Calculated properties

According to PET-MAD-S 1.6 (machine-learned potential), trigonal YScInN3 (P3m1, trigonal) (remark: without LO-TO splitting) has a highest optical phonon frequency at Γ of 612 1/cm. According to DFT (PBEsol), a 2D form of ZrSnS4 (+1% biaxial strain in its plane) (remark: doubtful: the gap is so narrow that the bands may be inverted) has an average electron effective mass of 0.39 m_0. According to SevenNet-0 (machine-learned potential), SrAl2SnO6 (I-42m) has a mean atomic volume of 10.7 Å³/atom. According to DFT-LDA, α-GeTe (R3m) has a B_0 of 49 GPa. As measured, it has a bulk modulus of 49.9 GPa. At the PET-OMat-S (machine-learned potential) level, tetragonal Ba2Pd4PSb3 (P4mm, tetragonal) shows a mean atomic volume of 25.0 Å³/atom. At the DFT (PBE) level, trigonal RuIrNi (P3m1, trigonal) shows an orientationally averaged ρλ figure of merit of 4.855 10⁻¹⁶ Ω m², a basal-plane ρλ of 4.292 10⁻¹⁶ Ω m² and a ρλ product along [001] of 6.581 10⁻¹⁶ Ω m². At the vdW-DF-cx level, trigonal HfZr2CN2 (P3m1, trigonal) (+2.4% uniaxial strain along [0001]) shows a D(E) averaged from about 0.2 eV below to about 0.2 eV above E_F of 0.278 states/eV per atom. At the DFT (r2SCAN) level, monoclinic Pt2Pd2GeSi (Cm, monoclinic) shows an E_f of -0.58 eV per atom. At the DFT (r2SCAN) level, monoclinic Al3B5As8 (Pm, monoclinic) (at 6 GPa) shows a D(E) averaged from about 0.4 eV below to about 0.4 eV above E_F of 0.200 states/eV per atom. According to DFT (PBEsol), monoclinic CoNi3Cu2Sn2 (Pm, monoclinic) has an E_f of -0.09 eV per atom. According to GW (G₀W₀@PBE), tetragonal MgZnO2 (P-4m2, tetragonal) (-1.2% biaxial strain in the (001) plane) has a calculated smallest valence-to-conduction band gap at the same k-point of 3.606 eV. When MgZnO2 (alloy, P63mc) is measured, the band gap is 4.5 eV (film). At the TPSS level, NiSi (Pmmn) shows a mean atomic volume of 11.3 Å³/atom. As measured, NiSi (Pnma) has a volume of 12.15 Å³/atom (diffraction). According to DFT (PBEsol), monoclinic hafnium titanate (C2/m, monoclinic) (+4.5% biaxial strain in the (001) plane, other dimensions held) (remark: doubtful) has a hole conductivity effective mass (directional harmonic mean) of 3.695 m_0. According to DFT (PBE), cubic GdLaPd4 (F-43m, cubic) has a magnetic moment of 1.17 μ_B/atom. According to PET-OMat-S (machine-learned potential), monoclinic CuCoOS (Cm, monoclinic) has a B_0 of 103 GPa. At the PBE+U level, hexagonal RbV3Ge2O9 (P6_3/mmc, hexagonal) shows an E_f of -2.37 eV per atom. According to DFT (PBEsol), trigonal WCrN2 (P3m1, trigonal) has a crystal density of 10.08 g/cc, a mean nearest-neighbor separation of 1.874 Å, a unit-cell parameter a of 2.985 Å, a c lattice constant of 5.636 Å and an average nearest-neighbor distance at the 4-coordinate Cr site of 1.834 Å. According to HSE06@PBE, monoclinic NaLaZn2Cd2P4 (Pm, monoclinic) has a calculated smallest valence-to-conduction band gap at the same k-point of 1.326 eV. According to mBJ, monoclinic SnGeSi2O8 (Pm, monoclinic) (-2.25% biaxial strain in the (100) plane) has a calculated VBM–CBM gap of 4.44 eV. According to PET-OMAD-S (machine-learned potential), rhombohedral K4ZnPAs (R3m, rhombohedral) has a lowest ω_opt(Γ) (< 0 if imaginary) of 39.96 1/cm. At the DFT (PBE) level, triclinic V3WO8 (P1, triclinic) shows an E_f of -2.17 eV per atom. At the DFT (PBEsol) level, zinc-blende SiGe (F-43m, cubic) shows a mean atomic volume of 21.4 Å³/atom. At the DFT (PBE) level, monoclinic Ni3Sn2Sb2 (C2/m, monoclinic) (+3% uniaxial strain along [001]) shows a D(E) averaged from about 0.2 eV below to about 0.2 eV above E_F of 0.404 states/eV per atom. According to DFT (PBEsol), trigonal GeSi5C6 (P3m1, trigonal) (-3% uniaxial strain along [11-20]) has a hole conductivity effective mass (directional harmonic mean) of 0.572 m_0, a strain energy of 14.35 meV per atom and a uniaxial normal stress (compression negative) of -14.56 GPa.